With PET-OMat-S (machine-learned potential), we obtain for monoclinic ordered Sn₀.₅Ge₀.₂₅Si₀.₂₅ [C2/m, no. 12] an E_form of 0.1 eV atom⁻¹.
With PET-OMat-S (machine-learned potential), we obtain for cubic La₂MnFeO₆ [Fm3̄m, no. 225] a cell volume per atom of 12 Å³/atom.
Calculations on rhombohedral tungsten disulfide with DFT-LDA yield a bulk modulus K of 73 GPa. Experiment gives WS2 (P63/mmc) a bulk modulus of 61 GPa.
Calculations on CaC2-type barium peroxide (uniaxially strained by -1.5% along [110]) with GGA-PBEsol yield a cell volume per atom of 16 Å³/atom. When unstrained BaO2 (I4/mmm) is measured, the volume is 16.33 Å³/atom (diffraction).
Calculations on γ-Si3N4 [Fd-3m] (+1% biaxial strain in the (001) plane) with GFN1-xTB (tight binding) yield a computed band gap of 4.4 eV. In experiments on unstrained Si3N4 (Fd-3m), the band gap is 5.05 eV.
With B3LYP, we obtain for tetragonal HfTeF₂ [P4/mmm, no. 123] (biaxial ε∥ = -2%, (001) plane) a computed band gap of 0.7 eV.
Calculations on orthorhombic Li₂NiVF₇ [Imma, no. 74] with PBE+U yield an a-axis length of 7.355 Å, a length of lattice vector b of 10.36 Å and a c-axis lattice parameter of 6.971 Å.
With PET-OMat-S (machine-learned potential), we obtain for orthorhombic MnCoPtNi [Pmmm, no. 47] (remark: without LO-TO splitting) a top zone-centre optical mode of 243 1/cm.
Calculations on TaVC [P-3m1] with SCAN yield a computed band gap of 0.0 eV.
With DFT-LDA, we obtain for tetragonal GaInB₂N₄ [P4/mmm, no. 123] a near-Fermi-level density of states (DOS, window half-width ≈ 0.2 eV) of 0.092 states/eV per atom.
Calculations on monoclinic Zr₂FeSe₂S₂ [Cm, no. 8] (biaxial ε∥ = +0.5%, (001) plane) with GGA-PBE yield a maximum local spin moment of 2.246 μB, an elastic strain energy of 0.350 meV atom⁻¹ and a mean biaxial stress (tension positive) of 0.588 GPa.
With GGA-PBEsol, we obtain for monoclinic OsRu₃As₈ [C2/m, no. 12] an avg. NN distance at the As site (4 neighbors) of 2.467 Å.
With MACE-MPA-0+D3(BJ) (machine-learned potential), we obtain for trigonal ordered MoSe₁.₅Te₀.₅ [P3m1, no. 156] (uniaxially strained by -1.5% along [112̄0]) an elastic strain energy of 2.120 meV atom⁻¹ and a uniaxial stress (tension positive) of -2.169 GPa.
With GGA-PBEsol, we obtain for 3C-SiC [F-43m] (-0.5% biaxial strain in the (001) plane) (remark: without LO-TO splitting) a top zone-centre optical mode of 794 1/cm. In experiments on unstrained SiC (3C (zinc blende), F-43m), the highest zone-centre phonon is 797.5 cm⁻¹ (292 K, FTIR reflectance).
With GGA-PBE, we obtain for tetragonal Sc₂FeIr₅B₂ [P4/mbm, no. 127] a cell volume per atom of 14 Å³/atom. Experimentally, it has a volume of 13.30 Å³/atom (diffraction).
With GGA-PBEsol, we obtain for orthorhombic Nb₂Ti₃N₅ [Immm, no. 71] a cell volume per atom of 10 Å³/atom.